| Formula | Symmetry | Case | observed | Functional | Remark | Result |
|---|---|---|---|---|---|---|
| TiRu intermetallic | R-3m, #166 | - | TiRu (Pm-3m): volume 14.47 Å³/atom (diffraction) | PET-OMat-S (machine-learned potential) | - | volume 14.6 Å³ per atom |
| CsSnIBr2 | P4/mmm | - | - | revPBE | doubtful: it includes the strain energy of another functional's geometry | energy of mixing from CsSnI3 and CsSnBr3 in the Pm-3m structure 4.292 meV/atom |
| Janus SnSSe | P3m1 | neutral Sn interstitial, under +0.8% of biaxial strain in the (0001) plane, 27-atom cell | - | PBE+D3(BJ) | - | largest shift of a host atom 0.460 Å |
| CuZr2 | C2/m | (110) surface, 6.0 Å film | - | r2SCAN+D3(BJ)-ATM | - | density of states within about 0.2 eV of the Fermi level 0.909 states/eV per atom |
| PdAgCuIn intermetallic | P3m1, #156 | (11-20) face, 9.1 Å thick film | - | PBE | doubtful | density of states within about 0.2 eV of the Fermi level 0.479 states/eV per atom |
| PtS2Se2Sn | P3m1, #156 | niobium on the tin site (NbSn), 1 in every 4 substituted | - | LDA | doubtful: the moment doesn't fit the electron count, so bands are partly filled on this k-mesh | net spin moment of the cell 0.539 μB; largest spin moment on one atom 0.166 μB |
| (11-20)-oriented CIn2O surface | P3m1, #156 | 5.6 Å thick film | - | PBE | - | mean distance to the nearest neighbour 2.158 Å; distance between the film's outermost nuclei 4.111 Å; shortest distance between two atoms 2.130 Å |
| ordered BiBr0.5Cl2.5 | - | nanosheet | - | WC | doubtful | electron affinity 4.54 eV |
| TaWMoN3 (tantalum tungsten molybdenum nitride) | P3m1, #156 | zirconium on the tungsten site (ZrW), 1 in every 4 substituted | - | PBEsol | - | substitution energy -3.49 eV |
| (11-20)-oriented ordered In0.5Ga0.5N surface | P3m1, #156 | 10.1 Å thick film | - | PBEsol | - | ionization potential 5.44 eV |
| Ta2Nb2C3 (tantalum niobium carbide) | R3m, #160 | molybdenum on the niobium site (MoNb) (3-fold site), 1 in every 8 substituted | - | LDA | - | density of states within about 0.4 eV of the Fermi level 0.402 states/eV per atom |
| ZrCo2 intermetallic | Fd-3m, #227 | neutral antisite cobalt on the zirconium sublattice (CoZr), Zr-rich case, periodic cell with 24 atoms | - | SevenNet-l3i5 (machine-learned potential) | - | formation energy 1.60 eV |
| w-boron nitride | P63mc, #186 | - | BN (hexagonal (layered), P63/mmc): smallest direct gap 6.42 eV (film, 300 K, photocurrent excitation spectroscopy) | PBEsol | - | computed smallest direct gap 8.199 eV |
| Ca4AlBi intermetallic | P4mm, #99 | yttrium on the calcium site (YCa) (5-fold site), 1 in every 16 substituted | - | SevenNet-l3i5 (machine-learned potential) | - | substitution energy 0.35 eV |
| (11-20)-oriented ordered Mg0.5Cd0.5Te surface | R3m, #160 | 11.4 Å thick film | - | SCAN | - | electron affinity 3.64 eV |
| RuRhAgAl intermetallic | F-43m, #216 | - | - | r2SCAN | - | density of states within about 0.2 eV of the Fermi level 1.138 states/eV per atom; mean Fermi velocity 3.048 10⁵ m/s |